Simulation summary

Task: estimate the rev-vdW-DF2 result for I3 Y1 in P-31m.
Answer: mean atomic volume 42 A^3/atom
In experiments on I3 Y1 (R-3), the volume is 42.23 Å³/atom (293 K, diffraction).

Q: What does PBE0+D3(BJ)-ATM give for ordered Sc0.5In0.5N in P4/mmm (remark: doubtful: it includes the strain energy of another functional's geometry)?
A: The energy relative to the R-3m ordering is 30.16 meV per atom.

Task: estimate the DFT (LDA) result for ordered Hg0.5Zn0.5O in R3m (remark: doubtful: it includes the strain energy of another functional's geometry).
Answer: formation energy from the elements -1.0 eV per atom

Task: estimate the DFT-PBE result for ordered Ga0.5Al0.5N in P3m1 (P3m1 site ordering, fraction of unlike pairs = 50%).
Answer: mean atomic volume 11 A^3/atom

Q: What does DFT-r2SCAN give for Ge2 Si1 in P3m1?
A: The lowest zone-center optical phonon frequency (negative if imaginary) is 68.03 cm⁻¹.

Task: estimate the HSE06@PBE result for Mg3As2 in Pn-3m.
Answer: calculated E_g (direct) 1.524 eV
Measurements on Mg3As2 (cubic, Ia-3) find a band gap of 2.6 eV.

Task: estimate the MACE-MPA-0 (machine-learned potential) result for HfGe in Fm-3m.
Answer: mean atomic volume 20 A^3/atom

Q: What does DFT-r2SCAN give for cubic perovskite LaAlO3?
A: The formation energy from the elements is -3.7 eV per atom.
Measurements on LaAlO3 (perovskite, R-3c) find a formation enthalpy of -1801.6 kJ/mol (298 K).

Q: What does GFN1-xTB (tight binding) give for ordered Sn0.2Si0.8C in R3m (+4.5% shear, axes [1-100] and [0001])?
A: The calculated band-gap energy is 1.7 eV.

Task: estimate the PBEsol+D3 result for ordered InSe0.75S0.25 in P3m1.
Answer: hole effective mass (harmonic mean over directions) 0.147 m₀

Q: What does PET-OMat-S (machine-learned potential) give for Ag5In3Sb4 in Pmm2?
A: The mean atomic volume is 25 A^3/atom.

Q: What does optB88-vdW give for 1T-PtSe2 in P-3m1 (-2% axial strain in the [1-100] direction) (remark: doubtful: it relaxed to a cell whose proportions differ from the given one's by over 8%)?
A: The lowest zone-center optical phonon frequency (negative if imaginary) is 160.2 cm⁻¹.

Task: estimate the DFT-r2SCAN result for Ca1 Ga1 Pt1 in Pnma.
Answer: largest Pt–ligand distance in the first coordination shell 2.627 Å

Task: estimate the DFT-PBEsol result for a two-dimensional structure of Mo1 Se1 Te1.
Answer: formation energy from the elements -0.5 eV per atom

Q: What does DFT-r2SCAN give for ordered NaTa0.5Nb0.5O3 in P4/mmm (remark: doubtful)?
A: The hole effective mass (harmonic mean over directions) is 1.643 m₀.

Q: What does revPBE give for Ag2 Al1 Pd1 in F-43m?
A: The formation energy from the elements is -0.3 eV per atom.